Mn₂Fe₂Co₃Ni (space group P4/mmm) | r²SCAN | V/N 11.8 Å3/atom
La₄Zr₃O₁₂ (space group P1̄) | PBE | V/N 15.2 Å3/atom
MgBeSi3C4 (space group P3m1) | PBE | V/N 10.0 Å3/atom
Na₂La₂V₃O₁₀ (space group I4/mmm) | r2SCAN+U | V/N 11.9 Å3/atom
strontianite (SrCO₃) | r2SCAN+rVV10 | V/N 12.7 Å3/atom; vs experiment: volume 12.95 Å³/atom (diffraction)
LiSr5Si2Bi (space group Pnma) | r²SCAN | V/N 32.6 Å3/atom
KFeAsO₄ (space group R3̄) | r2SCAN+U | V/N 15.4 Å3/atom
Au₂MnAl (space group P4/mmm) | r²SCAN | V/N 16.1 Å3/atom
CsOH·4H₂O (space group P1) | r²SCAN | V/N 9.8 Å3/atom
NaO2 (space group Immm) | r2SCAN+rVV10 | V/N 12.5 Å3/atom; vs experiment: NaO2 (Pnnm): volume 13.53 Å³/atom (diffraction)
Ti₂Co₃Al (space group P6₃/mmc) | r²SCAN | V/N 12.8 Å3/atom
ReP₂H₈Br₆ (space group Fm3̄m) | r2SCAN+rVV10 | V/N 18.7 Å3/atom
Rb₈Mn₄F₁₉ (space group Pm3̄m) | HSE06 | V/N 19.2 Å3/atom
La₅NiPb₃ (space group P6₃/mcm) | PBE | V/N 32.3 Å3/atom
Bi₂PtI₂ (space group I4/m) | r2SCAN+rVV10 | V/N 38.1 Å3/atom
LaAuAl (space group Pnma) | r²SCAN | V/N 23.1 Å3/atom
Ca₉Ag₄Si₅ (space group P4/mmm) | r²SCAN | V/N 27.8 Å3/atom
B4 MgSe | r²SCAN | V/N 26.3 Å3/atom
LiSc(CO₃)₂ (space group R3̄) | r²SCAN | V/N 9.8 Å3/atom
Mo₉P (space group P4/m) | PBE | V/N 15.3 Å3/atom
U₂IrGa₃ (space group Pmma) | PBE | V/N 18.4 Å3/atom
K₂MgB₇P₉ (space group P1) | r2SCAN+rVV10 | V/N 15.6 Å3/atom
PbAl₂O₄ (space group P1) | PBE | V/N 15.7 Å3/atom; vs experiment: volume 14.14 Å³/atom (diffraction)
Fe3Co3Ge2 (space group P-4m2) | r²SCAN | V/N 11.5 Å3/atom